At the r²SCAN+rVV10 level, a film of tetragonal KrF2(101) on orthorhombic Ta3N5(023) shows a work of separation of 2.90 J/m², a shortest distance across of 1.87 Å and an interface dipole of 1.80 eV.
According to r²SCAN+rVV10, a SiH/Sb2Te3 heterobilayer has a binding energy of 8.68 meV/Å², a spacing of 2.89 Å and an interface dipole of -0.0227 eV.
At the a dielectric-dependent hybrid with spin–orbit coupling level, β-In0.25Ga1.75O3/β-Al1.5In0.5O3 on β-Al0.5Ga1.5O3(010) (remark: this method failed a lab check: barrier for holes) shows a hole barrier from the first layer into the second of 0.208 eV.
According to HSE, orthorhombic MgSiN2 has a computed least direct gap of 6.01 eV. Experimentally, MgSiN2 (Pna21) has a smallest direct gap of 6.35 eV (film, optical transmittance).
At the r²SCAN+rVV10 level, I4/mcm Mo2B(211) on Pnma BaH2(100) (remark: this method failed a lab check: work of separation) shows a work of separation of 2.10 J/m².
According to r²SCAN+rVV10, a film of α-Al(100) on α-Mg3Sb2(0001), lattice match 2 has a shortest distance across of 2.77 Å and an interface dipole of 0.810 eV.
At the r²SCAN level, Sc3MnO in Pm-3m, #221 shows an energy given off on taking up solid Mg of 0.21 eV per Mg atom and a mass that the first step takes up as Mg of 9.3 %.
According to r²SCAN+rVV10, a film of cubic LaS(100) on fcc Cu(100), lattice match 3 has a work of separation of 1.70 J/m², a shortest distance across of 2.71 Å and a contact potential of -2.51 eV.